KLaVO4 in P4/nmm; r2SCAN+rVV10; V/N: 13.7 Å^3/atom
Rb2KScAs2O6 in P-3m1; r²SCAN; V/N: 16.9 Å^3/atom
Tl2SiF6 in Fm-3m; HSE06; calculated electronic band gap: 6.12 eV
NaZrIrSn in F-43m; r²SCAN; total magnetic moment per atom: 0.00 Bohr magnetons per atom
InHTe in P213; r²SCAN; total magnetic moment per atom: 0.00 Bohr magnetons per atom
RbRa2Nb3O10 in P4/mmm; HSE06; V/N: 15.8 Å^3/atom
PbCdOF2 in Cmcm; r2SCAN+rVV10; total magnetic moment per atom: 0.00 Bohr magnetons per atom
LuBiO3 in R3c; r²SCAN; density: 9.41 g/cm^3; cohesive energy: 5.56 eV atom⁻¹
cesium tin iodide in Pnma; HSE06; calculated min. direct gap: 1.08 eV
BaCa(SO4)2 in P321; r²SCAN; total magnetic moment per atom: 0.00 Bohr magnetons per atom
Ba2Mo5O10 in P-1; r2SCAN+U; largest atom-resolved magnetic moment: 1.72 μB; saturation magnetisation μ_0M_s: 0.09 T; E(lowest non-FM order) − E(FM): -104 meV per magnetic atom
Cs3CuI2F3 in P-1; r²SCAN (remark: the magnetic order is undecided); largest atom-resolved magnetic moment: 0.75 μB; saturation magnetisation μ_0M_s: 0.04 T; E(lowest non-FM order) − E(FM): 0.0 meV per magnetic atom
PbBiFeS4 in P21; a learned potential, on a structure that the potential relaxed and DFT didn't; volume of the MLFF-optimized structure without DFT optimization: 23.61 Å^3/atom; E_f (MLIP energy and geometry, not DFT-relaxed): -0.345 eV atom⁻¹; machine-learned force field energy above the hull of competing phases (MLFF-optimised geometry, not optimised by DFT): 132 meV per atom
rocksalt niobium carbide, compare: mixture; PBEsol against the same mixture; energy above the competing phase assemblage at the GGA-PBEsol level: 10 meV per atom
magnesium cyanamide in R-3m, no spin; r2SCAN+rVV10; formation energy: -0.79 eV atom⁻¹ [experimental value: MgCN2 (R-3m): formation enthalpy -61 kcal/mol (298 K)]
NaMnSbO3 in P-1, double counting: following, kelvin: 600; PBEsol+DMFT at 600 K, paramagnetic; paramagnetic bandgap E_g calculated with DMFT: 3.2 eV; largest dynamically screened local magnetic moment along a single axis in the paramagnetic phase (DMFT): 4.8 μB; maximum DMFT instantaneous local moment √⟨m_z²⟩: 4.84 μB
TiMnSb4 in I422; r²SCAN; total magnetic moment per atom: 0.52 Bohr magnetons per atom
Mn3Ni2Al in Cmmm; r²SCAN; formation energy: -0.27 eV atom⁻¹
Lu2BeB2C2 in Cmmm; r²SCAN; total magnetic moment per atom: 0.00 Bohr magnetons per atom
Mn5CoGa2 in P-4m2; r²SCAN; density: 7.20 g/cm^3; cohesive energy: 3.50 eV atom⁻¹; N(E_F): 0.46 per eV per atom
Th2TiGeO8 in I-4m2; r²SCAN; formation energy: -3.37 eV atom⁻¹
La4O4Se3 in Amm2; r²SCAN; formation energy: -3.13 eV atom⁻¹
RbMn4AsTe3 in Amm2; HSE06; calculated electronic band gap: 2.10 eV
Ag3AuP6 in P-1; HSE06; calculated electronic band gap: 0.78 eV
Hf2ZrFe5 in R-3m; r²SCAN; total magnetic moment per atom: 1.14 Bohr magnetons per atom
Ba3SrNb2O9 in P63/m; r²SCAN; V/N: 16.5 Å^3/atom [experimental value: volume 16.36 Å³/atom (diffraction)]
WReRuGa in F-43m; PBE; V/N: 14.8 Å^3/atom
CsCoPdF5 in Imma; r2SCAN+rVV10; total magnetic moment per atom: 0.38 Bohr magnetons per atom
ErPtAs in P63mc; PBE (remark: 4f moments left out); total magnetic moment per atom: 0.00 Bohr magnetons per atom
Mg5N2S2 in P-3m1; r²SCAN; V/N: 15.8 Å^3/atom
lithium metaborate in P21/c; r2SCAN+rVV10; bulk elastic modulus: 68 GPa
PdPt2S6 in P-31m; r2SCAN+rVV10; total magnetic moment per atom: 0.00 Bohr magnetons per atom